Computed values

According to LDA, XeF2 (I4/mmm) (under 4 GPa) has a volume of 16.2 Å³ per atom.
According to PBEsol, Zn3MoO6 (R-3) has a volume of 10.9 Å³ per atom.
According to LDA, MgCd2SeTe2 (P3m1) has a volume of 30.6 Å³ per atom.
At the r2SCAN+D3(BJ) level, 4H-Ge shows a volume of 22.6 Å³ per atom. Experimentally, Ge (Fd-3m) has a volume of 22.64 Å³/atom (298 K, diffraction).
According to PET-OMAD-S (machine-learned potential), HfRhPt (Imm2) has a volume of 16.2 Å³ per atom.
At the r2SCAN level, KSrBi (P4/nmm) shows a volume of 46.1 Å³ per atom.
According to r2SCAN, In6AlP6Sb (R3m) has a volume of 26.2 Å³ per atom.
According to PET-OMAD-S (machine-learned potential), BaMg2S3 (Immm) has a volume of 22.6 Å³ per atom.
According to HSE06, Mg2CdHgTe4 (P3m1) (+2% (0001) biaxial strain) has a volume of 35.4 Å³ per atom.
According to PBEsol, In2Ga2PSb3 (P3m1) has a volume of 29.3 Å³ per atom.
At the PBEsol level, Rb2Na2TiSe4 (C222) shows a volume of 33.7 Å³ per atom.
According to r2SCAN, KCu3SSe (P3m1) has a volume of 24.3 Å³ per atom.
At the rVV10 level, Mo2TiS3Se3 (R3) shows a volume of 20.0 Å³ per atom.
According to PET-MAD-S 1.6 (machine-learned potential), MgCd3SeTe3 (P3m1) (+0.75% uniaxial strain along [11-20]) has a volume of 33.3 Å³ per atom.
At the LDA level, HfNb3O6 (R-3) shows a volume of 13.6 Å³ per atom.
According to r2SCAN, In2BiSbSe4 (P2/m) (+0.8% (001) biaxial strain) has a volume of 28.0 Å³ per atom.
According to r2SCAN+D3(BJ)-ATM, CdSe (P42/mnm) has a volume of 29.9 Å³ per atom. As measured, CdSe (P63mc) has a volume of 28.05 Å³/atom (diffraction).
At the vdW-DF-C09 level, Na2Mg2PSb (P4mm) shows a volume of 24.2 Å³ per atom.
At the PET-OMat-S (machine-learned potential) level, AgCu2AuSn2 (I4mm) shows a volume of 18.7 Å³ per atom.
According to r2SCAN+SOC, LaYRu2Ge2Si4 (Amm2) has a volume of 18.1 Å³ per atom.
According to HSE06, SrRhNiGa2 (I-4m2) has a volume of 18.8 Å³ per atom.
At the LDA+SOC level, Mg3STe2 (P-3m1) (-1% (10-10) biaxial strain) shows a volume of 22.0 Å³ per atom.
According to GFN1-xTB (tight binding), WMoS3Se (P3m1) (under 2 GPa) (remark: doubtful: it relaxed to a cell whose proportions differ from the given one's by over 8%) has a volume of 17.2 Å³ per atom.
At the HSE06 level, ScPtNiZn (I-4m2) shows a volume of 14.7 Å³ per atom.
At the SevenNet-0 (machine-learned potential) level, CdLaSn (P63/mmc) shows a volume of 28.9 Å³ per atom.
At the HISS level, Ca2Au (Cmce) shows a volume of 35.0 Å³ per atom.
According to r2SCAN, Sr2SnTe3 (C2/m) has a volume of 36.2 Å³ per atom.
According to r2SCAN-L, LaHfNbO6 (P-31c) has a volume of 14.3 Å³ per atom.
At the PBEsol level, ZnSc2ZrN4 (I-4) shows a volume of 13.8 Å³ per atom.
At the rVV10 level, Hf2TiS4Se2 (Cm) shows a volume of 22.8 Å³ per atom.
At the MS-B86bl level, NaSr2AcTe2Se2 (P2/m) shows a volume of 34.6 Å³ per atom.
According to HSE06, rhombohedral LaGaO3 (R-3c) has a volume of 11.7 Å³ per atom. When it is measured, the volume is 11.91 Å³/atom (diffraction).